Crystal  Symmetry  System  Functional  Remark  Result  observed
Mn4AgC2As  P-6m2, No. 187  -  r²SCAN  doubtful  electronic density of states near the Fermi level (within about 0.2 eV) 0.360 states/eV per atom  -
Zr4HfSiN2  P-6m2, No. 187  +1.2% biaxial strain parallel to (0001)  r²SCAN+SOC  -  electronic density of states near the Fermi level (within about 0.2 eV) 0.589 states/eV per atom; strain energy 4.300 meV/atom; mean in-plane normal stress in the tension-positive convention 3.356 GPa  -
strontium iridium boride SrIr2B2  Fddd, No. 70  -  HSE06  -  electronic density of states near the Fermi level (within about 0.2 eV) 0.102 states/eV per atom  -
Y2Zn2Cu intermetallic  C2/m, No. 12  constrained to the La2Zn2Cu lattice  HSE06  -  electronic density of states near the Fermi level (within about 0.2 eV) 0.573 states/eV per atom  -
yttrium titanium nitride YTi2N3  I4/mmm, No. 139  constrained to the YZr2N3 lattice  OFR2  -  electronic density of states near the Fermi level (within about 0.2 eV) 0.459 states/eV per atom  -
Ba4Pt2AuZn intermetallic  P-6m2, No. 187  +2.4% biaxial strain parallel to (11-20)  WC  -  electronic density of states near the Fermi level (within about 0.2 eV) 0.647 states/eV per atom; strain energy 5.231 meV/atom; mean in-plane normal stress in the tension-positive convention 0.967 GPa  -
VRe7 intermetallic  P4/mmm, No. 123  -  OFR2  -  electronic density of states near the Fermi level (within about 0.2 eV) 0.875 states/eV per atom  -
RuCu2Al3 intermetallic  P-3m1, No. 164  -  LAK  -  electronic density of states near the Fermi level (within about 0.2 eV) 0.305 states/eV per atom  -
Y3RhAgPdGa3  P-6, No. 174  uniaxially strained by -0.75% along [11-20]  r²SCAN  -  electronic density of states near the Fermi level (within about 0.2 eV) 0.770 states/eV per atom; strain energy 0.152 meV/atom; σ (uniaxial, tension positive) -0.526 GPa  -
Sc3Cu intermetallic  Pm-3m, No. 221  -  r²SCAN  doubtful: the average over energy may be far from the value at the Fermi level itself, and can even change the other way  electronic density of states near the Fermi level (within about 0.2 eV) 1.439 states/eV per atom  -
URhSn intermetallic  P-62m, No. 189  -  N12  -  electronic density of states near the Fermi level (within about 0.2 eV) 1.607 states/eV per atom; spin polarisation of the electronic states near the Fermi level 83.76 %; maximum spin magnetic moment on a single atom 2.104 μ_B  ordered moment = 2.1 μB (for U, neutron scattering)
Ti5MoCo4 intermetallic  P4/mmm, No. 123  (001) biaxial strain, ε_∥ = +2.25%, ε_⊥ = 0  r²SCAN  -  electronic density of states near the Fermi level (within about 0.2 eV) 0.997 states/eV per atom; strain energy 16.56 meV/atom; mean in-plane normal stress in the tension-positive convention 9.159 GPa  -
Sc5RuPd4 intermetallic  P4/mmm, No. 123  -  PBEsol  -  electronic density of states near the Fermi level (within about 0.2 eV) 0.521 states/eV per atom; Voigt–Reuss–Hill shear modulus 50.23 GPa; modulus of elasticity (Hill average) 133.6 GPa; elastic modulus C11 200.6 GPa; elastic modulus C12 94.07 GPa; elastic modulus C13 99.55 GPa  -
TaMoIr2Co4 intermetallic  Cmmm, No. 65  uniaxially strained by -0.75% along [001]  r²SCAN  -  electronic density of states near the Fermi level (within about 0.2 eV) 0.448 states/eV per atom; spin polarisation of the electronic states near the Fermi level -35.89 %; maximum spin magnetic moment on a single atom 0.831 μ_B  -
cobalt nitride Co2N  P-31m, No. 162  -  PBEsol  -  electronic density of states near the Fermi level (within about 0.2 eV) 0.973 states/eV per atom; relative total energy (Pnnm phase taken as zero) 16.40 meV/atom  -
InGa4As3Sb2  R3m, No. 160  -  r²SCAN+rVV10  -  electronic density of states near the Fermi level (within about 0.2 eV) 0.022 states/eV per atom  -